First-principles data

orthorhombic GaAl<sub>2</sub>As<sub>3</sub> (space group Cmcm), at a pressure of 8 GPa | r2SCAN+rVV10 | electronic DOS in a window of about ±0.4 eV centered on the Fermi energy: 0.347 states/eV per atom
cuprite (Cu<sub>2</sub>O), +3% shear, axes [001] and [110] | HSE06 hybrid DFT | computed lowest direct bandgap: 1.927 eV [measured: unstrained Cu2O (Pn-3m): band gap 2.0 eV (bulk)]
tetragonal CeLaFe<sub>2</sub>Ge<sub>2</sub> (space group P4mm), lattice fixed to that of CeLaFe<sub>2</sub>Si<sub>2</sub> | DFT (PBEsol) | ⟨d<sub>NN</sub>⟩: 2.541 angstrom | average distance from the Ge site to its 4 nearest neighbors: 2.369 angstrom
hexagonal NbMoN<sub>2</sub> (space group P-6m2), at a pressure of 20 GPa | DFT (PBEsol) | lattice parameter a: 2.838 angstrom | c lattice constant: 11.09 angstrom | ρ: 9.310 g/cm³ | ⟨d<sub>NN</sub>⟩: 2.139 angstrom | min. N–1NN distance: 2.121 angstrom | maximum distance from N to its first-shell neighbors: 2.171 angstrom
Ba2HfPbO6 (space group P4/mmm) | r2SCAN meta-GGA | electron band mass: 0.21 mₑ
Cu3Au-type VPt<sub>3</sub> | revPBE | ΔH<sub>f</sub>: -0.4 eV per atom [measured: VPt3 (I4/mmm): formation enthalpy -110 kJ/mol (direct synthesis calorimetry at 1473 K)]
monoclinic NiNbO<sub>4</sub> (space group P2/c) | DFT (PBEsol) | magnetization M: 0.2 μ_B/atom
monoclinic Cu<sub>2</sub>PbZrSe<sub>4</sub> (space group Pm) | DFT (PBEsol) | mean atomic volume: 22 Å³ per atom
orthorhombic ordered GaP<sub>0.25</sub>As<sub>0.5</sub>Sb<sub>0.25</sub> (space group Pmm2) | PET-OMat-S (machine-learned potential) (remark: without LO-TO splitting) | highest-frequency Γ mode without LO–TO splitting: 332 cm⁻¹
monoclinic ordered Sc<sub>0.875</sub>In<sub>0.125</sub>N (space group P2/m), -1.2% strain applied along the [001] axis | PET-OMAD-S (machine-learned potential) | mean atomic volume: 11 Å³ per atom
monoclinic ordered Cd<sub>0.5</sub>Zn<sub>0.5</sub>O (space group Cm), initial structure: Cm (No. 8), variant 2 | HSE06 hybrid DFT | computed lowest direct bandgap: 1.543 eV
tetragonal Lu<sub>2</sub>MnAlO<sub>6</sub> (space group P4/mmm), lattice fixed to that of La<sub>2</sub>MnAlO<sub>6</sub> | DFT-LDA (remark: doubtful) | density of states at the Fermi level: 0.331 states/eV per atom | maximum site-projected spin moment: 2.343 μ_B